Calculations on MgBeO2 (space group No. 156) (+1.5% uniaxial strain along [1-100]) with HSE06@PBE yield a computed band-gap energy of 6.3 eV.
Calculations on CoCu (space group No. 10) with GGA-PBEsol yield a density of states within about 0.2 eV of the Fermi energy of 0.964 states/eV per atom, a DOS spin polarization near EF of -64.83 % and a largest local magnetic moment (spin contribution) of 1.623 Bohr magnetons.
Calculations on ordered Hf0.75Zr0.25Se2 (space group No. 25) with HSE06@PBE yield a computed band-gap energy of 1.0 eV.
Calculations on a free-standing 2D crystal of ScBiSb2Se2Te4 (+3% uniaxial strain along a shortest lattice vector) with HSE yield a computed band-gap energy of 1.2 eV.
Calculations on HfGeSi4N8 (space group No. 160) (-3% biaxial strain in the (10-10) plane) with PET-OMAD-S (machine-learned potential) yield a V/N of 9 Å3/atom.
In experiments on ZnO (P63mc), the C33 is 210.9 GPa (single crystal), the C44 is 42.47 GPa (single crystal, 300 K), the Poisson's ratio is 0.358 (single crystal), the longitudinal speed of sound is 6.37 km/s (303 K), the transverse speed of sound is 2945 m/s (wurtzite) and the Debye temperature is 416 K (wurtzite, calorimetric, low-temperature limit). Calculations on wurtzite ZnO (space group P63mc) with GGA-PBEsol yield an elastic tensor component C33 of 213.3 GPa, an elastic tensor component C44 of 36.26 GPa, a Hill-averaged Poisson ratio of 0.372, a longitudinal wave speed cL in a polycrystal of 5.925 km s⁻¹, a polycrystalline shear wave velocity of 2.673 km s⁻¹ and a θD from the mean sound velocity of 393.6 K.
When unstrained TiO2 (rutile, P42/mnm) is measured, the band gap is 3.03 eV (bulk). Calculations on rutile titanium dioxide (space group No. 136) (+2.4% biaxial strain in the (001) plane) with HSE03 yield a computed band-gap energy of 3.1 eV.
In the lab, Cu2MgSiS4 (Pmn21) shows a volume of 18.83 Å³/atom (293 K, diffraction). With MACE-MPA-0 (machine-learned potential), we obtain for Cu2MgSiS4 (space group No. 164) a V/N of 20 Å3/atom.
When unstrained SiC (6-layer polytype, P63mc) is measured, the band gap is 3.02 eV (an indirect gap, less the exciton's binding energy, at 4.2 K, by photoluminescence). Calculations on 14H-silicon carbide (space group No. 156) (-3.6% biaxial strain in the (0001) plane) with HSE06@PBE yield a computed band-gap energy of 2.5 eV.
Calculations on ordered Ba0.5Ca0.5HfO3 (space group No. 123) with GGA-PBEsol (remark: without LO-TO splitting) yield an ω_max(Γ) of 825 cm^-1.
Calculations on ordered Mg0.5Zn0.5O (space group No. 166) (-1.2% biaxial strain in the (0001) plane) with GGA-PBEsol yield a V/N of 9 Å3/atom.
Calculations on CsCl-type IrAl with LDA (remark: doubtful) yield a density of states within about 0.2 eV of the Fermi energy of 0.254 states/eV per atom.
Calculations on β-cobalt aluminide (at 10 GPa) with EAM (force field) (remark: without LO-TO splitting) yield an ω_max(Γ) of 329 cm^-1.
Calculations on ordered In0.5Al0.5P0.75Sb0.25 (space group No. 38) (Imm2 order) with HSE06@PBE yield a computed band-gap energy of 1.2 eV.
Calculations on HfWV2O8 (space group Cmmm) (spins ferromagnetic) with GGA-PBE yield a density of states within about 0.4 eV of the Fermi energy of 0.492 states/eV per atom, a DOS spin polarization near EF of 87.15 % and a largest local magnetic moment (spin contribution) of 1.628 Bohr magnetons.
Calculations on ordered Mg0.5Cd0.25Zn0.25O (space group No. 99) with LDA yield an average electron effective mass of 0.25 mₑ.
Calculations on LaErPAs (space group R3m) (+1.5% uniaxial strain along [0001], other dimensions held) with GGA-PBE yield a magnetic moment per atom of 0.7 μ_B/atom.
When LaIr5 (P6/mmm) is measured, the volume is 17.68 Å³/atom (diffraction). Calculations on LaIr5 (space group No. 191) with PET-OMat-S (machine-learned potential) yield a V/N of 18 Å3/atom.
With rigid-ion Morse (force field), we obtain for MgCo3O4 (space group No. 8) a V/N of 12 Å3/atom.
Calculations on ScAu2FeO4 (space group No. 12) with GGA-PBEsol yield a largest local magnetic moment (spin contribution) of 3.748 Bohr magnetons.
With GGA-PBEsol, we obtain for HfNbN2 (space group No. 187) (on the lattice of TiNbN2) a density of states within about 0.2 eV of the Fermi energy of 0.333 states/eV per atom and an average Fermi velocity of 3.915 10⁵ m/s.
With GGA-PBEsol, we obtain for TiPt2NiSi4 (space group Pm) (+2% biaxial strain in the (010) plane) a unit-cell edge length a of 5.574 angstrom, a lattice parameter b of 3.377 angstrom, a c lattice constant of 6.161 angstrom, a density ρ of 8.722 g/cc, an average nearest-neighbor distance of 2.408 angstrom and a min. Ni–1NN distance of 2.356 angstrom.
Calculations on Sb2AlP3 (space group No. 187) with MACE-MPA-0 (machine-learned potential) yield a softest optical mode frequency at q = 0 (negative if unstable) of 50.55 cm^-1.
With WC, we obtain for Ga4P3Sb (space group Amm2) (remark: doubtful: the gap is so narrow that the bands may be crossed or inverted) a computed direct band gap of 0.055 eV.
With GGA-PBEsol, we obtain for ordered Mg0.25Zn0.75Se0.25Te0.75 (space group No. 156) (at 3 GPa) a V/N of 26 Å3/atom.
Calculations on ordered AlAs0.25Sb0.75 (space group No. 160) with GGA-PBE yield a compression modulus of 52 GPa.
With GGA-PBE, we obtain for ScNbO4 (space group Pmc21) a density ρ of 4.956 g/cc, an average nearest-neighbor distance of 2.010 angstrom, a unit-cell edge length a of 3.350 angstrom, a lattice parameter b of 5.380 angstrom, a c lattice constant of 7.506 angstrom and a mean distance d_avg of the 7 nearest atoms from the Sc site of 2.158 angstrom.
With revTPSS, we obtain for weberite-type Y3TaO7 (space group No. 20) a hole conductivity effective mass (directional harmonic mean) of 1.843 mₑ.
With GGA-PBE, we obtain for ordered Hf0.75Zr0.25O2 (space group No. 111) (+2% uniaxial strain along [001]) a ΔE vs. the undeformed cell of 3.146 meV/atom and a tension-positive uniaxial stress of 4.495 GPa.
With PET-OMat-S (machine-learned potential), we obtain for Sr2TiSnO6 (space group No. 25) (at 5 GPa) a V/N of 13 Å3/atom.
With GGA-PBEsol, we obtain for AgCu2Al3O6 (space group No. 12) (-1.5% biaxial strain in the (001) plane, other dimensions held) a hole conductivity effective mass (directional harmonic mean) of 1.354 mₑ and a direction-averaged in-plane stress σip (positive for tension) of -6.529 GPa.
Calculations on ordered Ge0.75Si0.25O2 (space group No. 12) with CHGNet 0.3.0 (machine-learned potential) yield a V/N of 9 Å3/atom.